As measured, LaNbO4 (C2/c) at ambient pressure has a volume of 13.95 Å³/atom (diffraction). GGA-PBEsol predicts that m-LaNbO<sub>4</sub> (at 4 GPa) has a volume of 13.2 Å³ per atom.
When unstrained Pd (Fm-3m) is measured, the resistivity is 10.8 μΩ cm (bulk value). r²SCAN gives Pd (+1.12% [110]/[001] shear strain) an electron-phonon resistivity at 300 K of 9.6 micro-ohm cm.
LDA predicts that D022 VAl3 (space group I4/mmm) (remark: doubtful) has a density of electronic states g(E) within roughly 0.2 eV on either side of the Fermi level of 0.209 states/eV per atom.
r²SCAN gives AlB2-type ScB<sub>2</sub> (space group #191) an in-plane ρλ product of 9.982 10⁻¹⁶ Ω m² and an out-of-plane (c-axis) ρλ product of 12.05 10⁻¹⁶ Ω m².
r²SCAN predicts that IrRu<sub>5</sub> (space group #187) has an out-of-plane (c-axis) ρλ product of 5.004 10⁻¹⁶ Ω m².
GGA-PBEsol gives MgZnO<sub>2</sub> (space group #166) (ε<sub>biax</sub> = +0.75% in the (11-20) plane) a volume of 9.6 Å³ per atom.
GGA-PBEsol gives InAl2Sb3 (space group I-4m2) a mass per unit volume of 4.769 g/cm3, a mean nearest-neighbour distance of 2.700 Å, an a-axis lattice constant of 4.446 Å, a cell parameter along the c axis of 18.81 Å and an average Sb-site bond length (4 nearest neighbors) of 2.721 Å.
GGA-PBEsol gives Ti<sub>2</sub>AlN (space group #194) a volume of 12.9 Å³ per atom.
GGA-PBEsol gives LiAlTe<sub>2</sub> (space group #122) a stiffness matrix element C33 of 40.60 GPa, a stiffness matrix element C44 of 18.46 GPa, a ν<sub>VRH</sub> of 0.319, a v<sub>L</sub> (polycrystal) of 3.373 km s⁻¹, a polycrystalline transverse sound velocity of 1.740 km s⁻¹ and an elastic Debye temperature θ<sub>D</sub> of 187.7 K.
MACE-MPA-0 (machine-learned potential) predicts that TiSiC2 (space group P-4m2) has a Hill-averaged shear modulus G<sub>H</sub> of 60.32 GPa, a modulus of elasticity (Hill average) of 161.7 GPa, a stiffness matrix element C11 of 293.8 GPa, a stiffness matrix element C12 of 62.40 GPa, a stiffness matrix element C13 of 140.4 GPa and a stiffness matrix element C33 of 245.4 GPa.
GGA-PBEsol gives MgHgS<sub>2</sub> (space group #115) (ε<sub>biax</sub> = +1% in the (001) plane) an a-axis lattice constant of 4.153 Å, a cell parameter along the c axis of 5.561 Å, a mass per unit volume of 5.004 g/cm3, a mean nearest-neighbour distance of 2.476 Å, a shortest S–neighbor distance in the first coordination shell of 2.452 Å and a maximum first-shell bond length around sulfur of 2.548 Å.
GGA-PBEsol predicts that TiTaNb<sub>2</sub>C<sub>4</sub> (space group #123) has a B<sub>0</sub> of 316 GPa.